Q: What does r²SCAN give for a freestanding sheet of Bi2 Ge1 Te4 (under an in-plane biaxial strain of -1%)?
A: The theoretical band gap is 0.81 eV.

Q: What does HSE give for Al1 In1 O3 [#167] (keeping the YAlO3 lattice)?
A: The theoretical band gap is 3.50 eV.

Task: estimate the HSE result for rhombohedral bismuth ferrite [#161].
Answer: theoretical band gap 3.27 eV

When In0.5Ga0.5N (alloy, wurtzite, P63mc) is measured, the band gap is 1.75 eV (film, 295 K, optical absorption).
Task: estimate the optB88-vdW result for Ga1 In1 N2 [#166] (under 8 GPa).
Answer: theoretical band gap 0.33 eV